{"formula": "Fe9CoPtPd", "sg": "#6", "case": "uniaxial strain ε = +1.6% along [001]", "xc": "DFT (PBEsol)", "average volume per atom [Å3/atom]": 12.0}
{"formula": "A15 V3Si", "sg": "#223", "xc": "r2SCAN meta-GGA", "average volume per atom [Å3/atom]": 12.8, "experimental value": "volume = 13.03 Å³/atom (diffraction)"}
{"formula": "wurtzite AlN", "case": "ε_biax = +3.6% in the (0001) plane", "xc": "PBE+D4", "average volume per atom [Å3/atom]": 10.9, "experimental value": "unstrained AlN (P63mc): volume = 10.43 Å³/atom (diffraction)"}
{"formula": "CrTeMoO9", "sg": "Amm2", "xc": "DFT (PBE)", "average volume per atom [Å3/atom]": 13.8}
{"formula": "tetragonal ZrO2", "xc": "DFT-LDA", "average volume per atom [Å3/atom]": 10.8, "experimental value": "volume = 11.13 Å³/atom (diffraction)"}
{"formula": "PtWSi", "sg": "#189", "case": "under 3 GPa", "xc": "DFT (PBEsol)", "average volume per atom [Å3/atom]": 14.4}
{"formula": "SiGe", "sg": "#156", "case": "ε_biax = +2% in the (0001) plane", "xc": "GFN1-xTB (tight binding)", "average volume per atom [Å3/atom]": 23.8}
{"formula": "r-BN", "xc": "rev-vdW-DF2", "average volume per atom [Å3/atom]": 8.9, "experimental value": "BN (F-43m): volume = 5.91 Å³/atom (diffraction)"}
{"formula": "La2Si2O7", "sg": "#11", "case": "ε_biax = +1% in the (001) plane", "xc": "PET-OMat-S (machine-learned potential)", "average volume per atom [Å3/atom]": 15.3, "experimental value": "unstrained La2Si2O7 (P-1): volume = 13.17 Å³/atom (diffraction)"}
{"formula": "HfTiZr2O8", "sg": "#121", "case": "ε_biax = +1% in the (100) plane", "xc": "PET-OMAD-S+D3(BJ) (machine-learned potential)", "average volume per atom [Å3/atom]": 10.8}
{"formula": "TiVS3Se", "sg": "#156", "xc": "PBE+D3(BJ)", "average volume per atom [Å3/atom]": 18.1}
{"formula": "zinc-blende AlAs", "case": "ε_biax = -0.75% in the (001) plane", "xc": "GFN1-xTB (tight binding)", "average volume per atom [Å3/atom]": 21.6, "experimental value": "unstrained AlAs (F-43m): volume = 22.67 Å³/atom (diffraction)"}